DFT results

* BiSb<sub>3</sub>Se<sub>3</sub>Te<sub>3</sub> [Cm], substitutional P on the Se site (next to 3 Sb), 1 of 9 replaced: PBE+D3(BJ) a 7.131 angstrom, b lattice parameter 4.167 angstrom, c lattice constant 19.58 angstrom, mean dopant–neighbour distance over the 3 closest atoms 2.660 angstrom, ΔV<sub>atom</sub>/V<sub>atom</sub> -1.540 %
* Ag<sub>2</sub>InGaO<sub>4</sub> [P-6m2]: optB88-vdW calculated largest gap near E<sub>F</sub> 0.371 eV, calculated electronic gap between occupied and empty levels 0.371 eV
* PtNiGe<sub>2</sub>(010) [P2<sub>1</sub>/m], 3.6 Å thick film: SevenNet-l3i5 (machine-learned potential) surface energy 0.65 J/m²
* InTe [C2/m], (010) surface, 4.4 Å film: HSE06 calculated minimum direct band gap 1.493 eV [experiment: bulk InTe (tetragonal TlSe-type, I4/mcm): band gap 0.4 eV (77 K, scanning tunnelling spectroscopy)]
* InGaNAs [P3m1], (11-20) surface, 5.6 Å film: PET-MAD-S 1.6 (machine-learned potential) surface energy 0.71 J/m²
* Heusler Ni<sub>2</sub>MnSi, neutral Si vacancy, 32-atom simulation cell, with respect to the elemental phases: PBEsol defect formation enthalpy ΔH<sub>f</sub> 3.03 eV
* CdI<sub>2</sub> (cadmium iodide) [R3m], 2D slab, thickness of 3 layers: PBE+D3(BJ) conduction band minimum below the vacuum level 3.95 eV
* ZnGeCSe [I212121]: PBEsol a 4.922 angstrom, b lattice parameter 5.104 angstrom, c lattice constant 10.61 angstrom
* Fe<sub>2</sub>AsCl [P4mm], 2D slab, thickness of 3 layers: rev-vdW-DF2 density of states within about 0.2 eV of the Fermi energy 0.511 states/eV per atom, spin polarization near E<sub>F</sub> 25.37 %, maximum site-projected spin moment 2.292 μ_B
* Y<sub>3</sub>NbO<sub>7</sub> [Cmcm]: PBE ΔE<sub>f</sub> -3.38 eV/atom
* Ti<sub>4</sub>HfRuC<sub>2</sub>N<sub>4</sub> [C2]: r2SCAN (remark: doubtful) density of states within about 0.4 eV of the Fermi energy 0.511 states/eV per atom
* Mo4S3Se2Te3 [Cm], I substituting for Te (site 1 of 3), 16.7% I: vdW-DF-C09 calculated largest gap near E<sub>F</sub> 0.440 eV, calculated electronic gap between occupied and empty levels 0.000 eV
* Y<sub>2</sub>Sc<sub>3</sub>AlN<sub>6</sub> [C2/m]: r2SCAN lowest zone-center optical phonon frequency (negative if imaginary) -107.5 1/cm
* CsLaNF(11-20) [R3m], 3.9 Å thick film: RPBE surface energy 0.36 J/m²
* Si<sub>2</sub>Ge<sub>2</sub>H, 2D slab, bromine replacing the outermost hydrogen: HSE06@PBE ionisation energy 5.71 eV
* CdSe2O5 [C2/c], (001) surface, 7.8 Å film: PBEsol surface energy 0.22 J/m²